Formula	Space group	System	Functional	Remark	Result	lab value
L11 PtCu	-	+1.5% uniaxial strain along [0001]	SevenNet-0 (machine-learned potential)	without LO-TO splitting	top optical phonon 226 cm⁻¹	-
alpha-Li3Sb	-	-	PBEsol	-	volume 19 Å³ per atom	volume = 19.88 Å³/atom (diffraction)
Si2N2O	Cmc21	at 6 GPa	PBE0	-	computed band gap 7.7 eV	-
WMoAgAl5	P4/mmm	-	EAM (force field)	-	volume 17 Å³ per atom	-
hcp Mg	P63/mmc	-	RPBE	-	computed band gap 0.0 eV	band gap = 0 eV (a metal, no gap)
O1 P2 Si2	Cmc2_1	-	PBEsol	without LO-TO splitting	top optical phonon 879 cm⁻¹	-
zinc blende CdS	-	-	PET-OMAD-S (machine-learned potential)	-	longitudinal speed of sound in a polycrystal 4.114 km/s; transverse speed of sound in a polycrystal 1.845 km/s; elastic Debye temperature 212.7 K	CdS (P63mc): longitudinal speed of sound = 4.47 km/s; CdS (hexagonal, point group 6mm, P63mc): transverse speed of sound = 1800 m/s (single crystal, shear mode); CdS (wurtzite, P63mc): Debye temperature = 219 K (0 K)
rock-salt LaSb	Fm-3m	-3% biaxial strain in the (001) plane	PBEsol	doubtful	density of states within about 0.2 eV of the Fermi level 0.175 states/eV per atom	-
Ba1 P2 Pb2	P-3m1	-	PBEsol	-	elastic constant C11 59.03 GPa; elastic constant C12 57.35 GPa; elastic constant C13 21.80 GPa; elastic constant C33 47.99 GPa; elastic constant C44 23.65 GPa	-
HfTi2N3	I4/mmm	-	PET-OMAD-S (machine-learned potential)	without LO-TO splitting	top optical phonon 599 cm⁻¹	-
B1 Ga1 N1 P1	P3m1	+1.5% biaxial strain in the (0001) plane	PBE	-	mean electron mass 0.23 electron masses	-
C3 Ta2 Zr1	I4/mmm	-	PET-OMAD-S (machine-learned potential)	-	bulk modulus 275 GPa	-
ordered Sc0.5Ga0.25Al0.25N	R3m	-	PET-MAD-S 1.6 (machine-learned potential)	without LO-TO splitting	top optical phonon 751 cm⁻¹	-
B1 RbCl	-	at 0.5 GPa	PBEsol	-	volume 34 Å³ per atom	RbCl (Fm-3m) at ambient pressure: volume = 35.60 Å³/atom (diffraction)
Al1 As1	-	-3.6% uniaxial strain along [110]	PBEsol	-	mean electron mass 0.31 electron masses	unstrained Al1 As1 (zincblende, F-43m): electron mass = 0.35 m_e (300 K)
Ag1 Cu1 Ru1 Ti1	I-4m2	-	PBEsol	without LO-TO splitting	top optical phonon 244 cm⁻¹	-
As1 Ga1	-	-3% biaxial strain in the (111) plane	bond-order (force field)	-	energy relative to the unstrained cell 20.74 meV/atom; mean in-plane stress, positive in tension -5.021 GPa	-
S2 Sn1 Zn1	P-4m2	-	RPBE	doubtful	hole mass (harmonic mean over directions) 0.457 m_e	-
rhombohedral Al4C3	-	at 15 GPa	PBEsol	-	elastic constant C13 88.06 GPa; elastic constant C33 466.8 GPa; elastic constant C44 111.5 GPa; Poisson's ratio (Hill average) 0.260; longitudinal speed of sound in a polycrystal 11.01 km/s; transverse speed of sound in a polycrystal 6.271 km/s	-
argutite (GeO2)	-	at 1.5 GPa	PBEsol	-	bulk modulus 237 GPa	GeO2 (rutile, P42/mnm) at ambient pressure: bulk modulus = 265 GPa
VW3	Fm-3m	-	PW91	-	density of states within about 0.4 eV of the Fermi level 0.466 states/eV per atom; energy of mixing from V and W in the Im-3m structure -89.08 meV/atom	-
Ga3 Pt2	P-3m1	+0.75% biaxial strain in the (0001) plane	PBEsol	-	density of states within about 0.2 eV of the Fermi level 0.227 states/eV per atom; Drude plasma energy (mean over directions) 5.178 eV; Drude plasma energy (in the basal plane) 5.597 eV; Drude plasma energy (along c) 4.217 eV; resistivity times mean free path, ρλ (mean over directions) 16.82 10⁻¹⁶ Ω m²; resistivity times mean free path, ρλ (in the basal plane) 14.85 10⁻¹⁶ Ω m²	-
ordered Ga0.5Al0.5N	P4/mmm	+1.2% biaxial strain in the (001) plane	PBEsol+D3	-	computed smallest direct gap 1.895 eV	-
hexagonal close-packed Lu	-	-	PBE	-	volume 29 Å³ per atom	volume = 29.69 Å³/atom (diffraction)
B2NP	P-4m2	-	PET-MAD-S 1.6 (machine-learned potential)	-	shear modulus (Hill average) 186.1 GPa; Young's modulus (Hill average) 439.0 GPa; elastic constant C11 444.4 GPa; elastic constant C12 63.91 GPa; elastic constant C13 141.2 GPa; elastic constant C33 490.4 GPa	-
Ag1 Bi1 Cl6 Rb2	Fm-3m	on the lattice of Cs2AgBiCl6	r2SCAN	-	mean distance to the nearest neighbour 2.921 Å; mean distance from the Rb site to its 12 nearest neighbours 3.820 Å	-
ordered In0.5Al0.5	Fd-3m	-	r2SCAN	doubtful	mean Fermi velocity 13.56 10⁵ m/s	-
Ga1 Ru2 Ti1	P4/mmm	-	PBEsol	-	volume 14 Å³ per atom	-
NbRuNiSi2	I-4m2	-	PBEsol	-	energy of formation -0.5 eV per atom	-
rhombohedral LaAlO3	-	at 4.5 GPa	PBEsol	without LO-TO splitting	top optical phonon 782 cm⁻¹	-
Co1 Cu1 Mo1 Rh1	I-4m2	-	PBEsol	without LO-TO splitting	top optical phonon 250 cm⁻¹	-
Ca1 P2 Zn2	P-3m1	-	GW (G₀W₀@PBE)	-	computed band gap 1.6 eV	-